Al2SSe2 in Cm; PBEsol (remark: doubtful); low-frequency dielectric constant 8.9
Zr2CN4 in P-3m1; PBEsol; low-frequency dielectric constant 18.7
BaMg2As2O8 in R-3, at 4.5 GPa; r²SCAN+D4; low-frequency dielectric constant 8.2
YNbO4 in I41/amd; PBEsol; low-frequency dielectric constant 13.1
PbMg2SeTe2 in Cm; PBEsol; low-frequency dielectric constant 9.9
LiBrF4 in I-4; r²SCAN+D3(BJ)-ATM; low-frequency dielectric constant 5.0
LuF3 in Pm-3m, started as R-3c; PBEsol; low-frequency dielectric constant 6.5; vs experiment: LuF3 (Pnma): static permittivity = 9.093 (along a, 295 K, polarized infrared reflectance)
MgAl2O4 spinel in Fd-3m, +2% uniaxial strain along [110], other dimensions held; r2SCAN; low-frequency dielectric constant 8.3; vs experiment: unstrained MgAl2O4 (spinel, Fd-3m): static permittivity = 8.4
orthorhombic perovskite YInO3; r2SCAN; low-frequency dielectric constant 35.2; vs experiment: YInO3 (hexagonal, P63cm): static permittivity = 10 (298 K, impedance analysis)
Li4BaP2 in R-3m; PBEsol; low-frequency dielectric constant 20.6
TlTaF6 in Fm-3m; PBEsol; low-frequency dielectric constant 5.7
YAgSSe in Cmm2; PBEsol (remark: doubtful); low-frequency dielectric constant 18.4
AgInSiSe4 in I-4; PBEsol (remark: doubtful); low-frequency dielectric constant 11.6
KLi2SbSe4 in I-42m; r²SCAN+D3(BJ); low-frequency dielectric constant 8.0
In2SnS5 in P1; r2SCAN; low-frequency dielectric constant 9.2
Sr3Al2As4 in C2/c, (100) biaxial strain, ε = +0.75%; r2SCAN; low-frequency dielectric constant 15.9